C15 Laves phase TaV<sub>2</sub> was studied in PET-MAD-S 1.6 (machine-learned potential), where its atomic volume equals 15 Å^3/atom. Experiment gives it a volume of 15.29 Å³/atom (diffraction).
Within SevenNet-0 (machine-learned potential), RuPt (space group P-6m2) (under 8 GPa pressure) is found to have an atomic volume of 14 Å^3/atom.